Calculated properties

HSE06@PBE predicts that ordered PbZr0.5Hf0.5O3 [#25] has a calculated band gap of 3.25 eV. PBEsol predicts that HfZr3O8 [C2/m] (at 8 GPa) has a calculated band gap of 3.37 eV. r²SCAN gives Ti5SiN8 [#216] (-2% biaxial strain in the (001) plane) a calculated band gap of 0.63 eV. B3PW91 gives ordered In0.5Al0.5P [#115] (+1% biaxial strain in the (001) plane, other dimensions held) a calculated band gap of 2.66 eV. As measured, In0.5Al0.5P (alloy, F-43m) has a smallest direct gap of 2.61 eV (film, 6e+17 carriers per cm³, p-type cladding layer in laser structure, photoreflectance). rev-vdW-DF2+U gives lead zirconium titanium oxide (Pb3ZrTi2O9) [#35] a calculated band gap of 2.47 eV. PBE0@PBE gives zinc tin oxide (ZnSnO2) [#99] a calculated band gap of 2.90 eV. r2SCAN0 predicts that CdZnGeO4 [#74] has a calculated band gap of 3.59 eV. LAK predicts that Sb2RuFeO6 [#25] (remark: doubtful) has a calculated band gap of 0.00 eV. r²SCAN predicts that Al3P2As [#156] (on the lattice of Ga3P2As) has a calculated band gap of 1.71 eV. PBE+D3(BJ) predicts that hafnium zirconium sulfide (Hf2ZrS6) [#148] (-1% biaxial strain in the (0001) plane) has a calculated band gap of 0.72 eV. r²SCAN gives AlSb [F-43m] (-2.4% biaxial strain in the (001) plane) a calculated band gap of 1.27 eV. In experiments on unstrained AlSb (zincblende, F-43m), the band gap is 1.62 eV. RPBE predicts that gallium aluminum nitride (GaAl2N3) [#6] has a calculated band gap of 3.07 eV. In experiments on GaAl2N3 (alloy, P63mc), the band gap is 4.87 eV (film, optical transmittance and reflectance).